DFT results

cubic CoCl2 (space group Fd-3m) (transition: Curie) was studied in r²SCAN+U fit to orders, where its paramagnetic Curie temperature θp by total-energy mapping of magnetic orders equals 26 K. In experiments on CoCl2 (CdCl2 type, R-3m), the Curie-Weiss temperature is 38.1 K (magnetic susceptibility).
Within r²SCAN+U fit to orders, rhombohedral Fe3CrO6 (space group R-3) (transition: Curie) is found to have a paramagnetic Curie temperature θp by total-energy mapping of magnetic orders of -842 K, a magnon bandwidth from energy mapping of 107 meV and a spin-wave stiffness D from energy mapping of 1554 meV Å².
Within r²SCAN+U+rVV10 fit to orders, monoclinic TiVBr2Cl2 (space group P2/c) (transition: Néel) is found to have a paramagnetic Curie temperature θp by total-energy mapping of magnetic orders of -557 K, a magnon bandwidth from energy mapping of 148 meV and a magnon velocity vm by energy-mapping analysis of 36.8 km s⁻¹.
MnFeTaO6 (space group P-421m) (transition: Néel) was studied in r²SCAN fit to orders, where its paramagnetic Curie temperature θp by total-energy mapping of magnetic orders equals -525 K, its magnon bandwidth from energy mapping equals 71 meV and its magnon velocity vm by energy-mapping analysis equals 13.7 km s⁻¹.
orthorhombic Be2CoO3 (space group Cmc21) (transition: Néel) was studied in r²SCAN+U fit to orders, where its paramagnetic Curie temperature θp by total-energy mapping of magnetic orders equals -61 K.
FeOF (space group Pmn21) (transition: Néel) was studied in r²SCAN+U fit to orders, where its paramagnetic Curie temperature θp by total-energy mapping of magnetic orders equals -1204 K.
Within r²SCAN+U fit to orders, rhombohedral LiVF3 (space group R-3) (transition: Néel) is found to have a paramagnetic Curie temperature θp by total-energy mapping of magnetic orders of -447 K, a magnon bandwidth from energy mapping of 76 meV and a magnon velocity vm by energy-mapping analysis of 24.0 km s⁻¹.
RaVN2F4 (space group I-4m2) (transition: Néel) was studied in r²SCAN+U fit to orders, where its paramagnetic Curie temperature θp by total-energy mapping of magnetic orders equals -317 K, its magnon bandwidth from energy mapping equals 54 meV and its magnon velocity vm by energy-mapping analysis equals 42.8 km s⁻¹.
V2O3F (space group Pc) (transition: Curie) was studied in PBE+U fit to orders, where its paramagnetic Curie temperature θp by total-energy mapping of magnetic orders equals 192 K, its magnon bandwidth from energy mapping equals 147 meV and its spin-wave stiffness D from energy mapping equals 96 meV Å². Experimentally, V2O3F (rutile, P42/mnm) has a Curie-Weiss temperature of -70 K.
Within r²SCAN+U fit to orders, pyrophanite (MnTiO3) (transition: Néel) is found to have a paramagnetic Curie temperature θp by total-energy mapping of magnetic orders of -126 K, a magnon bandwidth from energy mapping of 11 meV and a magnon velocity vm by energy-mapping analysis of 3.4 km s⁻¹. Experimentally, it has a Curie-Weiss temperature of -219 K (I, magnetic susceptibility) and a highest magnon energy of 10.7 meV (at 2 K, by inelastic neutron scattering).
orthorhombic CsCrCl3 (space group Cmcm) (transition: Néel) was studied in r²SCAN+U+rVV10 fit to orders, where its paramagnetic Curie temperature θp by total-energy mapping of magnetic orders equals -246 K.
monoclinic NiCrO(PO4) (space group C2/c) (transition: Curie) was studied in r²SCAN+U fit to orders, where its paramagnetic Curie temperature θp by total-energy mapping of magnetic orders equals -48 K, its magnon bandwidth from energy mapping equals 18 meV and its spin-wave stiffness D from energy mapping equals 69 meV Å².
rhombohedral AgCo3CrSe5 (space group R3m) (transition: Néel) was studied in r²SCAN fit to orders, where its paramagnetic Curie temperature θp by total-energy mapping of magnetic orders equals -482 K.
wurtzite MnO (space group P63mc) (transition: Néel) was studied in r²SCAN+U fit to orders, where its paramagnetic Curie temperature θp by total-energy mapping of magnetic orders equals -884 K. Experimentally, MnO (fcc, Fm-3m) has a Curie-Weiss temperature of -610 K.
Rb2NiF5 (space group P4/mmm) (transition: Néel) was studied in r²SCAN+U fit to orders, where its paramagnetic Curie temperature θp by total-energy mapping of magnetic orders equals -293 K, its magnon bandwidth from energy mapping equals 145 meV and its magnon velocity vm by energy-mapping analysis equals 88.1 km s⁻¹.
hexagonal KVCl3 (space group P63/mmc) (transition: Néel) was studied in r²SCAN+U fit to orders, where its paramagnetic Curie temperature θp by total-energy mapping of magnetic orders equals -535 K.
monoclinic CoCrO(PO4) (space group C2/c) (transition: Néel) was studied in r²SCAN+U fit to orders, where its paramagnetic Curie temperature θp by total-energy mapping of magnetic orders equals -19 K, its magnon bandwidth from energy mapping equals 31 meV and its magnon velocity vm by energy-mapping analysis equals 5.3 km s⁻¹.
Within r²SCAN+U+rVV10 fit to orders, trigonal Tl3Fe2Cl9 (space group P-3m1) (transition: Néel) is found to have a paramagnetic Curie temperature θp by total-energy mapping of magnetic orders of -371 K, a magnon bandwidth from energy mapping of 28 meV and a magnon velocity vm by energy-mapping analysis of 11.4 km s⁻¹.
Within r²SCAN+U fit to orders, orthorhombic LaCrO3 (space group Pnma) (transition: Néel) is found to have a paramagnetic Curie temperature θp by total-energy mapping of magnetic orders of -271 K, a magnon bandwidth from energy mapping of 43 meV and a magnon velocity vm by energy-mapping analysis of 14.9 km s⁻¹. As measured, LaCrO3 (Pnma) has a Curie-Weiss temperature of -600 K.
RbFe2Te3 (space group Cmcm) (transition: Néel) was studied in r²SCAN+rVV10 fit to orders, where its paramagnetic Curie temperature θp by total-energy mapping of magnetic orders equals -1338 K, its magnon bandwidth from energy mapping equals 291 meV and its magnon velocity vm by energy-mapping analysis equals 101.5 km s⁻¹.
Within r²SCAN+U fit to orders, K3Mn2F7 (space group I4/mmm) (transition: Néel) is found to have a paramagnetic Curie temperature θp by total-energy mapping of magnetic orders of -113 K, a magnon bandwidth from energy mapping of 11 meV and a magnon velocity vm by energy-mapping analysis of 4.5 km s⁻¹.
Within r²SCAN+U fit to orders, monoclinic Cs2CrO3 (space group C2/c) (transition: Curie) is found to have a paramagnetic Curie temperature θp by total-energy mapping of magnetic orders of 123 K, a magnon bandwidth from energy mapping of 64 meV and a spin-wave stiffness D from energy mapping of 10 meV Å².
monoclinic CdFeOCl3 (space group P2/m) (transition: Néel) was studied in r²SCAN+U fit to orders, where its paramagnetic Curie temperature θp by total-energy mapping of magnetic orders equals -1416 K, its magnon bandwidth from energy mapping equals 138 meV and its magnon velocity vm by energy-mapping analysis equals 63.2 km s⁻¹.
monoclinic MgCo2O3 (space group C2/m) (transition: Curie) was studied in r²SCAN+U fit to orders, where its paramagnetic Curie temperature θp by total-energy mapping of magnetic orders equals -64 K, its magnon bandwidth from energy mapping equals 51 meV and its spin-wave stiffness D from energy mapping equals 172 meV Å².
Within r²SCAN+U fit to orders, tetragonal Tl2MnCl6 (space group I-4) (transition: Néel) is found to have a paramagnetic Curie temperature θp by total-energy mapping of magnetic orders of -168 K, a magnon bandwidth from energy mapping of 12 meV and a magnon velocity vm by energy-mapping analysis of 9.2 km s⁻¹.
Within r²SCAN+U fit to orders, monoclinic CoF3 (space group C2/c) (transition: Néel) is found to have a paramagnetic Curie temperature θp by total-energy mapping of magnetic orders of -563 K, a magnon bandwidth from energy mapping of 68 meV and a magnon velocity vm by energy-mapping analysis of 22.7 km s⁻¹.
Ac2NiMnO6 (space group R-3) (transition: Curie) was studied in r²SCAN+U fit to orders, where its paramagnetic Curie temperature θp by total-energy mapping of magnetic orders equals 438 K, its magnon bandwidth from energy mapping equals 245 meV and its spin-wave stiffness D from energy mapping equals 191 meV Å².
Within r²SCAN+U fit to orders, trigonal KCrF3 (space group P3121) (transition: Curie) is found to have a paramagnetic Curie temperature θp by total-energy mapping of magnetic orders of 142 K, a magnon bandwidth from energy mapping of 35 meV and a spin-wave stiffness D from energy mapping of 36 meV Å². When KCrF3 (I4/mcm) is measured, the Curie-Weiss temperature is 0 K (fitted 85-350 K).
Within r²SCAN+rVV10 fit to orders, orthorhombic Rb2Mn3Te4 (space group Ibam) (transition: Néel) is found to have a paramagnetic Curie temperature θp by total-energy mapping of magnetic orders of -1248 K, a magnon bandwidth from energy mapping of 95 meV and a magnon velocity vm by energy-mapping analysis of 18.5 km s⁻¹.
Within r²SCAN fit to orders, VO (space group P63/mmc) (transition: Néel) is found to have a paramagnetic Curie temperature θp by total-energy mapping of magnetic orders of -2364 K.
Within r²SCAN+U fit to orders, monoclinic Fe2OF4 (space group P2/m) is found to have a paramagnetic Curie temperature θp by total-energy mapping of magnetic orders of -900 K.
Within r²SCAN+U fit to orders, monoclinic Li2FeO3 (space group C2) (transition: Néel) is found to have a paramagnetic Curie temperature θp by total-energy mapping of magnetic orders of -21 K and a magnon velocity vm by energy-mapping analysis of 2.5 km s⁻¹.